SnCuNi2 (Pmmm)
functional: HSEsol+SOC
average volume per atom: 13 Å³/atom
measured: SnCuNi2 (Fm-3m): volume = 13.05 Å³/atom (diffraction)

ZrF4, neutral Zr vacancy in a sheet, 40-atom cell
functional: DFT (LDA)
remark: doubtful
workfunction: 9.8 eV